{"formula": "rhombohedral Y₂Sc₂AlN₅", "sg": "R3m", "xc": "SevenNet-l3i5 (machine-learned potential)", "shear modulus (Hill average) [GPa]": 97.82, "Young's modulus (Hill average) [GPa]": 248.2, "elastic constant C11 [GPa]": 302.1, "elastic constant C12 [GPa]": 126.3, "elastic constant C13 [GPa]": 97.63, "elastic constant C33 [GPa]": 363.4}
{"formula": "tetragonal ordered Mg₀.₅Hg₀.₂₅Zn₀.₂₅S", "sg": "P4mm", "xc": "r2SCAN", "remark": "doubtful: it relaxed to a cell whose proportions differ from the given one's by over 8%", "volume [Å³ per atom]": 19}
{"formula": "trigonal CoNi₇Si₄", "sg": "P3̄m1", "xc": "PET-OMat-S (machine-learned potential)", "formation energy [eV per atom]": -0.5}
{"formula": "Zr4Co7Ge6", "sg": "Im-3m", "case": "+1% uniaxial strain along [001], other dimensions held", "xc": "PBE", "density of states within about 0.4 eV of the Fermi level [states/eV per atom]": 0.544, "energy relative to the unstrained cell [meV/atom]": 1.246, "uniaxial stress, positive in tension [GPa]": 2.744}
{"formula": "trigonal Pb₃Hg₃Sb₂WO₁₄", "sg": "P321", "xc": "CHGNet 0.3.0 (machine-learned potential)", "volume [Å³ per atom]": 18}
{"formula": "PbLa2TiO6", "sg": "R-3", "xc": "LDA", "hole mass (harmonic mean over directions) [m_e]": 0.841}
{"formula": "hexagonal TaNb₂N₃", "sg": "P6̄2m", "xc": "PBE", "density of states within about 0.4 eV of the Fermi level [states/eV per atom]": 0.196}
{"formula": "orthorhombic ScPb₂BiO₆", "sg": "Amm2", "xc": "SevenNet-0+D3(BJ) (machine-learned potential)", "volume [Å³ per atom]": 15}
{"formula": "tetragonal KAg₂PS₄", "sg": "I4̄2m", "xc": "PBEsol", "remark": "without LO-TO splitting", "highest zone-center phonon [cm⁻¹]": 515}
{"formula": "hexagonal TaNb₂C₃", "sg": "P6̄m2", "xc": "r2SCAN", "elastic constant C33 [GPa]": 736.8, "elastic constant C44 [GPa]": 47.21}
{"formula": "Mn6IrNiN2", "sg": "P4/mmm", "case": "at 2.5 GPa", "xc": "PBEsol", "calculated band gap [eV]": 0.0}
{"formula": "rhombohedral PbTiO₃", "sg": "R3m", "case": "uniaxially strained by +2% along [0001], zero transverse strain", "xc": "GW (G0W0 from PBE)", "calculated smallest direct gap [eV]": 3.943}
{"formula": "rhombohedral BeCdSeTe", "sg": "R3m", "xc": "PBEsol", "density of states within about 0.2 eV of the Fermi level [states/eV per atom]": 0.282, "mean Fermi velocity [10⁵ m/s]": 5.644}
{"formula": "AlTaCSi", "sg": "R3m", "xc": "PET-OMat-S (machine-learned potential)", "remark": "without LO-TO splitting", "highest zone-center phonon [cm⁻¹]": 639}
{"formula": "tetragonal PtSi₄", "sg": "P4/nbm", "xc": "r2SCAN", "remark": "doubtful: the k-mesh, or the interpolation on it, may be too coarse", "density of states within about 0.2 eV of the Fermi level [states/eV per atom]": 0.267}
{"formula": "2H-Ag", "case": "+0.75% equibiaxial strain in (112̄0)", "xc": "rVV10", "volume [Å³ per atom]": 18, "experimental value": "unstrained Ag (P63/mmc): volume 17.81 Å³/atom (diffraction)"}
{"formula": "NiFe", "sg": "P4/nmm", "case": "+2% biaxial strain in the (110) plane, other dimensions held", "xc": "vdW-DF", "density of states within about 0.2 eV of the Fermi level [states/eV per atom]": 0.908, "mean Fermi velocity [10⁵ m/s]": 3.038, "spin polarisation near the Fermi level [%]": -59.75, "largest spin moment on one atom [μB]": 2.655, "experimental value": "unstrained NiFe (alloy, Fm-3m): ordered moment 2.6 μB (for Fe, neutron diffuse scattering)"}
{"formula": "cubic PbGe", "sg": "F4̄3m", "xc": "LDA", "remark": "without LO-TO splitting", "highest zone-center phonon [cm⁻¹]": 189}
{"formula": "trigonal ordered Mg₀.₂₅Cd₀.₇₅Se₀.₅Te₀.₅", "sg": "P3m1", "xc": "GLLB-SC", "electron effective mass [electron masses]": 0.15}
{"formula": "cubic perovskite SrCoO₃", "case": "spin-unpolarized", "xc": "MS2", "volume [Å³ per atom]": 11, "experimental value": "SrCoO3 (Pm-3m): volume 11.23 Å³/atom (diffraction)"}
{"formula": "monoclinic Ga₃Al₄PAs₆", "sg": "Cm", "xc": "PBE", "hole mass (harmonic mean over directions) [m_e]": 0.174}
{"formula": "orthorhombic MnFePtNi", "sg": "Cmmm", "xc": "r2SCAN", "magnetic moment [μB per atom]": 2.0}
{"formula": "ZrSSe", "case": "isolated sheet, at the lattice parameters of SnSSe", "xc": "revPBE", "ionization energy [eV]": 5.8}
{"formula": "BiSc₅Se₂Te₇", "case": "isolated sheet", "xc": "PBEsol", "remark": "doubtful", "ionization energy [eV]": 5.5}
{"formula": "orthorhombic ordered Ba₀.₅Sr₀.₅RuO₃", "sg": "Imm2", "case": "P = 10 GPa", "xc": "r2SCAN", "magnetic moment [μB per atom]": 0.4}
{"formula": "AgCuCoF6", "sg": "P42nm", "xc": "PBE+U", "largest spin moment on one atom [μB]": 2.870}
{"formula": "orthorhombic TiVSi₄", "sg": "F222", "xc": "r2SCAN", "density of states within about 0.2 eV of the Fermi level [states/eV per atom]": 0.318}
{"formula": "rutile HfO₂", "case": "+3% axial strain in the [110] direction", "xc": "PBEsol", "mean transverse strain [%]": -0.367}
{"formula": "BaPbHf2O6", "sg": "Pmm2", "xc": "r2SCAN+rVV10", "remark": "doubtful", "hole mass (harmonic mean over directions) [m_e]": 1.584}
{"formula": "monoclinic NbSiO₄", "sg": "P2", "xc": "PBEsol", "volume [Å³ per atom]": 18}
{"formula": "cubic perovskite SrTiO₃", "case": "+2% equibiaxial strain in (001)", "xc": "PBEsol", "density [g/cm³]": 5.008, "mean distance to the nearest neighbour [Å]": 2.119, "shortest distance from Sr to its first shell of neighbours [Å]": 2.767, "longest distance from Sr to its first shell of neighbours [Å]": 2.810, "strain normal to the (001) plane [%]": -1.106, "experimental value": "unstrained SrTiO3 (isometric, Pm-3m): density 5.13 g/cm³ (single crystal)"}
{"formula": "tetragonal Ba₃Sn₂", "sg": "P4₃2₁2", "case": "-1.5% axial strain in the [001] direction", "xc": "r2SCAN", "remark": "doubtful: the k-points may have missed a band edge, or a crossing of bands", "electron effective mass [electron masses]": 1.23}